Simulation summary

NaLi7Se4 (P-43m) by PET-OMat-S (machine-learned potential) -> volume 19.2 Å^3/atom
B2 CoAl (Pm-3m) by EAM (force field) -> volume 13.1 Å^3/atom
wurtzite CdS, (0001) biaxial strain, ε = +0.5% by PBEsol -> volume 24.9 Å^3/atom [expt.: unstrained CdS (P63mc): volume = 25.12 Å³/atom (diffraction)]
TaVN₂ (P6̄m2) by MACE-MPA-0 (machine-learned potential) -> volume 9.9 Å^3/atom